Simulation summary

Task: estimate the DFT-r2SCAN result for L12 Pt3Sn.
Answer: mean atomic volume 16.3 A^3/atom
Experiment gives Pt3Sn (Pm-3m) a volume of 16.00 Å³/atom (diffraction).

Q: What does DFT-r2SCAN give for CoPd (P4/mmm)?
A: The mean atomic volume is 13.1 A^3/atom.

Task: estimate the r2SCAN+rVV10 result for BiBrF2 (P21/m).
Answer: mean atomic volume 18.2 A^3/atom

Task: estimate the r2SCAN+D4 result for CHF (Amm2).
Answer: mean atomic volume 8.2 A^3/atom

Q: What does DFT-r2SCAN give for AuNa (P63/mmc)?
A: The mean atomic volume is 25.4 A^3/atom.

Q: What does r2SCAN+rVV10 give for CaI2 (Pnnm)?
A: The mean atomic volume is 40.5 A^3/atom.

Q: What does DFT-PBEsol give for Ac2HfMgO6 (P21/c)?
A: The mean atomic volume is 13.5 A^3/atom.

Task: estimate the r2SCAN+rVV10 result for B2F2O3Sn (P3).
Answer: mean atomic volume 10.3 A^3/atom

Task: estimate the DFT-r2SCAN result for ScTcC2 (P63/mmc).
Answer: mean atomic volume 10.7 A^3/atom

Q: What does DFT-r2SCAN give for B2C3Lu4O15 (C2/c)?
A: The mean atomic volume is 12.1 A^3/atom.

Q: What does r2SCAN+rVV10 give for K2Nb2O7Rb2 (P-3m1)?
A: The mean atomic volume is 21.0 A^3/atom.

Task: estimate the DFT-PBE result for La2RuGe (Amm2).
Answer: mean atomic volume 25.5 A^3/atom

Q: What does r2SCAN+rVV10 give for rock-salt ZrS (Fm-3m)?
A: The mean atomic volume is 17.7 A^3/atom.
When ZrS (P4/nmm) is measured, the volume is 19.88 Å³/atom (diffraction).

Task: estimate the r2SCAN+rVV10 result for Cs2NiCl6 (Fm-3m).
Answer: mean atomic volume 28.1 A^3/atom

Q: What does DFT-r2SCAN give for GaLa2Li (Fm-3m)?
A: The mean atomic volume is 27.5 A^3/atom.

Q: What does DFT-r2SCAN give for InPbSe2 (R-3m)?
A: The mean atomic volume is 27.1 A^3/atom.